Calculated properties

DFT-PBEsol predicts that RbKCaPbO4 (space group P2/m, No. 10) has a polycrystalline P-wave velocity of 4.768 km s⁻¹, a transverse wave speed cT in a polycrystalline solid of 2.682 km s⁻¹ and an elastic Debye temperature θD of 350.9 K. SevenNet-0 (machine-learned potential) predicts that Ta3Ga (space group Pm-3n) has a polycrystalline P-wave velocity of 4.196 km s⁻¹, a transverse wave speed cT in a polycrystalline solid of 1.819 km s⁻¹ and an elastic Debye temperature θD of 235.8 K. DFT-PBEsol gives BeCdGe2P4 (space group I-4, No. 82) a polycrystalline P-wave velocity of 5.915 km s⁻¹, a transverse wave speed cT in a polycrystalline solid of 3.409 km s⁻¹ and an elastic Debye temperature θD of 417.9 K. PET-OMAD-S (machine-learned potential) predicts that the Be-Ir-Tl compound Be4IrTl (space group F-43m, No. 216) has a polycrystalline P-wave velocity of 4.862 km s⁻¹, a transverse wave speed cT in a polycrystalline solid of 2.615 km s⁻¹ and an elastic Debye temperature θD of 391.2 K. DFT-PBEsol predicts that the yttrium nickel silicide Y2Ni2Si (space group Immm, No. 71) has a polycrystalline P-wave velocity of 5.198 km s⁻¹, a transverse wave speed cT in a polycrystalline solid of 2.642 km s⁻¹ and an elastic Debye temperature θD of 340.7 K. DFT-PBEsol gives CdMgZn3STe4 (space group Cm, No. 8) a polycrystalline P-wave velocity of 3.793 km s⁻¹, a transverse wave speed cT in a polycrystalline solid of 1.941 km s⁻¹ and an elastic Debye temperature θD of 212.9 K. DFT-PBEsol predicts that In2AlGaP2Sb2 (space group Pm, No. 6) has a polycrystalline P-wave velocity of 4.455 km s⁻¹, a transverse wave speed cT in a polycrystalline solid of 2.439 km s⁻¹ and an elastic Debye temperature θD of 270.4 K. DFT (r2SCAN) gives the titanium selenide TiSe2 (space group Fd-3m, No. 227) a polycrystalline P-wave velocity of 4.056 km s⁻¹, a transverse wave speed cT in a polycrystalline solid of 2.325 km s⁻¹ and an elastic Debye temperature θD of 272.1 K. When TiSe2 (hexagonal layered, charge density wave state, P-3m1) is measured, the Debye temperature is 244 K (ceramic, calorimetric, low-temperature heat capacity fit). PET-MAD-S 1.6+D3(BJ) (machine-learned potential) predicts that the cesium rubidium potassium antimonide CsRbKSb (space group F-43m, No. 216) has a polycrystalline P-wave velocity of 2.613 km s⁻¹, a transverse wave speed cT in a polycrystalline solid of 1.523 km s⁻¹ and an elastic Debye temperature θD of 146.7 K. PET-MAD-S 1.6 (machine-learned potential) predicts that SnGe7Si4 (space group P1, No. 1) has a polycrystalline P-wave velocity of 5.269 km s⁻¹, a transverse wave speed cT in a polycrystalline solid of 3.051 km s⁻¹ and an elastic Debye temperature θD of 355.6 K. DFT-PBEsol predicts that the gadolinium gallium oxide Gd3GaO6 (space group R3, No. 146) has a polycrystalline P-wave velocity of 5.203 km s⁻¹, a transverse wave speed cT in a polycrystalline solid of 2.614 km s⁻¹ and an elastic Debye temperature θD of 367.9 K. DFT (r2SCAN) gives the Eu-Ni compound EuNi3 (space group R-3m, No. 166) a polycrystalline P-wave velocity of 4.047 km s⁻¹, a transverse wave speed cT in a polycrystalline solid of 2.155 km s⁻¹ and an elastic Debye temperature θD of 279.1 K. SevenNet-l3i5 (machine-learned potential) gives ScAuCo4 (space group F-43m) a polycrystalline P-wave velocity of 4.510 km s⁻¹, a transverse wave speed cT in a polycrystalline solid of 2.173 km s⁻¹ and an elastic Debye temperature θD of 305.9 K. DFT-PBEsol gives Sr6SbAs2Br3 (space group C2/m, No. 12) a polycrystalline P-wave velocity of 3.408 km s⁻¹, a transverse wave speed cT in a polycrystalline solid of 1.963 km s⁻¹ and an elastic Debye temperature θD of 202.0 K. DFT-PBEsol gives ordered Cs0.75Rb0.25O (space group C2, No. 5) a polycrystalline P-wave velocity of 2.950 km s⁻¹, a transverse wave speed cT in a polycrystalline solid of 1.358 km s⁻¹ and an elastic Debye temperature θD of 157.2 K. GFN1-xTB (tight binding) predicts that ordered Sn0.25Si0.625Ge0.125 (space group Pm, No. 6) has a polycrystalline P-wave velocity of 5.601 km s⁻¹, a transverse wave speed cT in a polycrystalline solid of 2.837 km s⁻¹ and an elastic Debye temperature θD of 326.1 K. DFT-PBEsol gives MnFe2In3 (space group Cmmm) a polycrystalline P-wave velocity of 4.460 km s⁻¹, a transverse wave speed cT in a polycrystalline solid of 2.340 km s⁻¹ and an elastic Debye temperature θD of 309.1 K. MACE-MPA-0 (machine-learned potential) gives the Mn-Fe-Pt-Al compound MnFePtAl (space group F-43m, No. 216) a polycrystalline P-wave velocity of 5.114 km s⁻¹, a transverse wave speed cT in a polycrystalline solid of 2.504 km s⁻¹ and an elastic Debye temperature θD of 351.3 K. DFT-PBEsol gives MgPb4Te3SSe (space group Cm) a polycrystalline P-wave velocity of 3.242 km s⁻¹, a transverse wave speed cT in a polycrystalline solid of 1.785 km s⁻¹ and an elastic Debye temperature θD of 192.4 K. PET-OMAD-S+D3(BJ) (machine-learned potential) gives the barium zirconium sulfide Ba6ZrS8 (space group Fm-3m, No. 225) a polycrystalline P-wave velocity of 4.402 km s⁻¹, a transverse wave speed cT in a polycrystalline solid of 2.449 km s⁻¹ and an elastic Debye temperature θD of 258.8 K. DFT-PBEsol gives the strontium manganese iridium arsenide SrMnIrAs2 (space group F222, No. 22) a polycrystalline P-wave velocity of 3.909 km s⁻¹, a transverse wave speed cT in a polycrystalline solid of 1.961 km s⁻¹ and an elastic Debye temperature θD of 244.7 K. DFT-PBEsol predicts that the francium cesium copper bromide Fr3CsCuBr3 (space group Amm2, No. 38) has a polycrystalline P-wave velocity of 1.920 km s⁻¹, a transverse wave speed cT in a polycrystalline solid of 1.023 km s⁻¹ and an elastic Debye temperature θD of 93.41 K. DFT-PBEsol gives Zr3Ti3Mn2CoPd3 (space group Cmm2, No. 35) (remark: doubtful: it relaxed to a cell whose proportions differ from the given one's by over 8%) a polycrystalline P-wave velocity of 5.225 km s⁻¹, a transverse wave speed cT in a polycrystalline solid of 2.283 km s⁻¹ and an elastic Debye temperature θD of 309.6 K. DFT-PBEsol gives HfThSi2O8 (space group I-4m2, No. 119) a polycrystalline P-wave velocity of 6.624 km s⁻¹, a transverse wave speed cT in a polycrystalline solid of 3.368 km s⁻¹ and an elastic Debye temperature θD of 490.6 K. DFT-PBEsol predicts that the Fe-Pd-Cu compound FePd2Cu (space group P4/mmm, No. 123) has a polycrystalline P-wave velocity of 5.146 km s⁻¹, a transverse wave speed cT in a polycrystalline solid of 2.547 km s⁻¹ and an elastic Debye temperature θD of 360.9 K. DFT-PBEsol predicts that Fe3NiCo2 (space group Cmmm) has a polycrystalline P-wave velocity of 5.952 km s⁻¹, a transverse wave speed cT in a polycrystalline solid of 2.815 km s⁻¹ and an elastic Debye temperature θD of 424.4 K. DFT-PBEsol predicts that the lanthanum manganese cobalt silicide La2MnCoSi6 (space group Amm2, No. 38) (remark: doubtful: it relaxed to a cell whose proportions differ from the given one's by over 8%) has a polycrystalline P-wave velocity of 6.250 km s⁻¹, a transverse wave speed cT in a polycrystalline solid of 3.609 km s⁻¹ and an elastic Debye temperature θD of 467.0 K. DFT-PBEsol gives ZnCdGeSe4 (space group I-4, No. 82) a polycrystalline P-wave velocity of 3.278 km s⁻¹, a transverse wave speed cT in a polycrystalline solid of 1.801 km s⁻¹ and an elastic Debye temperature θD of 202.6 K. DFT-PBEsol predicts that ordered Pd3Te0.5Se1.5 (space group R3, No. 146) has a polycrystalline P-wave velocity of 4.108 km s⁻¹, a transverse wave speed cT in a polycrystalline solid of 1.962 km s⁻¹ and an elastic Debye temperature θD of 246.5 K. DFT-PBEsol predicts that MgCdSeS (space group Pc, No. 7) has a polycrystalline P-wave velocity of 4.049 km s⁻¹, a transverse wave speed cT in a polycrystalline solid of 1.948 km s⁻¹ and an elastic Debye temperature θD of 224.8 K. DFT-PBEsol predicts that Ga3PAsSb (space group C2221) has a polycrystalline P-wave velocity of 4.861 km s⁻¹, a transverse wave speed cT in a polycrystalline solid of 2.833 km s⁻¹ and an elastic Debye temperature θD of 326.7 K. DFT-PBEsol gives CsIF6 (space group R-3m) (remark: doubtful: two programs disagree under PBEsol) a polycrystalline P-wave velocity of 1.816 km s⁻¹, a transverse wave speed cT in a polycrystalline solid of 0.880 km s⁻¹ and an elastic Debye temperature θD of 106.8 K.